Calculated properties

compound	symmetry	case	theory	remark	result	measured
TiNbGe	Ima2	-	r2SCAN meta-GGA	-	V/N 16.5 Å³ per atom	-
tetragonal Ag-Cu compound AgCu₅	P4/mmm, tetragonal	at 20 GPa	r2SCAN meta-GGA	-	lattice parameter a 2.588 Å; c lattice constant 10.05 Å; theoretical density 10.49 g/cm³; mean nearest-neighbour distance 2.441 Å; minimum distance from Cu to its nearest neighbors 2.411 Å; largest Cu–ligand distance in the first coordination shell 2.627 Å	-
tetragonal Ni-Cu-Sn compound Ni₂CuSn	I4/mmm, tetragonal	-	PBEsol+DMFT	-	maximum dynamically screened moment of a d shell in the paramagnetic state 0.068 μB; largest instantaneous d-shell magnetic moment 0.949 μB; quasiparticle mass enhancement 1.338	-
YScV2O8	I-4	-	HSE06 hybrid DFT	doubtful: it includes the strain energy of another functional's geometry	enthalpy of mixing ΔH_mix from the I41/a end members ScVO₄ and YVO₄ 12.96 meV/atom	-
In4PAs2Sb	I-42m	-	HISS+SOC	-	computed min. direct gap 0.624 eV	-
trigonal yttrium scandium gallium nitride (YScGaN₃)	P3m1, trigonal	+1.5% uniaxial strain along [1-100]	PET-OMat-S (machine-learned potential)	-	V/N 12.1 Å³ per atom	-
CuAgAl2Br8	C2	-	PET-OMat-S (machine-learned potential)	-	shear modulus (VRH average) 3.65 GPa; polycrystalline Young's modulus (Hill) 8.95 GPa; ω_max(Γ) of the simulation cell 392.0 cm⁻¹; Hill-averaged Poisson ratio 0.228; polycrystalline longitudinal elastic wave velocity v_l 1.729 km s⁻¹; speed of sound (shear waves, polycrystal) 1.027 km s⁻¹	-
cubic ruthenium platinum phosphide (RuPtP)	F4̄3m, cubic	-	r2SCAN meta-GGA	-	V/N 14.4 Å³ per atom	-
Mg2PdAl	P63/mmc	-	PET-OMat-S (machine-learned potential)	-	elastic modulus C44 43.57 GPa; Hill-averaged Poisson ratio 0.261; polycrystalline longitudinal elastic wave velocity v_l 5.666 km s⁻¹; speed of sound (shear waves, polycrystal) 3.223 km s⁻¹; Debye characteristic temperature from elastic data 405.1 K	-
tetragonal Bi1 O1 S2 Sb1	P4/nmm, tetragonal	-	rVV10	without LO-TO splitting	top zone-centre optical mode 458 cm⁻¹	-
GaAl3As3Sb	P3m1	-	SevenNet-0+D3(BJ) (machine-learned potential)	-	V/N 24.3 Å³ per atom	-
trigonal gold selenide (Au₂Se)	P3̄m1, trigonal	-	HSE06 hybrid DFT	-	computed E_g 0.00 eV	-
cubic Pd-Li compound Pd₇Li	Fm3̄m, cubic	on the lattice of Pd7Ni	DFT-LDA	-	average DOS within approximately ±0.2 eV of the Fermi level 1.431 states/eV per atom	-
Bi2Se2Te	Immm	-	PET-OMAD-S (machine-learned potential)	-	V/N 33.7 Å³ per atom	Bi2Se2Te (R-3m): volume = 29.43 Å³/atom (diffraction)
LaHgSi	I41md	-	DFT (PBEsol)	-	elastic modulus C33 170.4 GPa; elastic modulus C44 49.79 GPa; Hill-averaged Poisson ratio 0.254; polycrystalline longitudinal elastic wave velocity v_l 4.203 km s⁻¹; speed of sound (shear waves, polycrystal) 2.414 km s⁻¹; Debye characteristic temperature from elastic data 276.6 K	-
hexagonal hafnium telluride (HfTe)	P6̄m2, hexagonal	at 8 GPa	HSE12s	-	computed E_g 0.00 eV	-
rocksalt magnesium selenide	-	-	WC	doubtful: it includes the strain energy of another functional's geometry	relative energy vs. the sphalerite-type polymorph -54.60 meV/atom	-
PbPtWO6	P312	-	DFT (PBEsol)	-	hole eff. mass (directional harmonic avg.) 0.661 m0; shear modulus (VRH average) 39.51 GPa; polycrystalline Young's modulus (Hill) 105.0 GPa; elastic modulus C11 202.7 GPa; elastic modulus C12 113.8 GPa	-
tetragonal Y-Mg-Al compound Y₃Mg₂Al	P4/mmm, tetragonal	-	rev-vdW-DF2	-	formation energy -0.23 eV per atom	-
tetragonal Ag1 Eu1 F1 S1	P4/nmm, tetragonal	-	DFT (PBEsol)	without LO-TO splitting	top zone-centre optical mode 294 cm⁻¹	-
monoclinic C1 Ca2 Ge2 Os2	C2/m, monoclinic	on the lattice of Ca2Fe2Ge2C	DFT (PBEsol)	without LO-TO splitting	top zone-centre optical mode 1026 cm⁻¹	-
monoclinic As1 Nb4 P3	C2, monoclinic	+1.5% biaxial strain in the (001) plane, other dimensions held	mBEEF	-	average DOS within approximately ±0.2 eV of the Fermi level 0.123 states/eV per atom	-
Zr2Se	P63/mmc	+0.5% biaxial strain in the (11-20) plane	HSE06 hybrid DFT	-	average DOS within approximately ±0.2 eV of the Fermi level 0.418 states/eV per atom; elastic strain energy 0.611 meV/atom; average in-plane stress (tensile positive) 1.022 GPa	-
rhombohedral CsICl₂ (cesium dichloroiodide)	R3̄m, rhombohedral	-	RPA@r2SCAN	-	enthalpy of mixing ΔH_mix from the R3̄m end members CsCl₃ and CsI₃ -202.8 meV/atom	-